Calculated properties

Ca-Au compound Ca2Au [Cmce], +0.5% uniaxial deformation along [100] / BLYP / density of states within about 0.2 eV of the Fermi level 0.834 states/eV per atom
2H-barium nickelate [P63/mmc], biaxially strained by +1% in the (0001) plane / DFT-PBEsol / volume 13.1 Å³ per atom [experiment: unstrained BaNiO3 (P63/mmc): volume 13.20 Å³/atom (diffraction)]
CsK2ScP2O8 [P-3m1], +2.4% uniaxial strain along [11-20] / DFT (r2SCAN) / calculated smallest direct gap 4.680 eV
Cd3Mg2SSe4 [R3m], biaxially strained by -1.5% in the (0001) plane / DFT-PBEsol (remark: without LO-TO splitting) / highest zone-center phonon frequency 327 cm⁻¹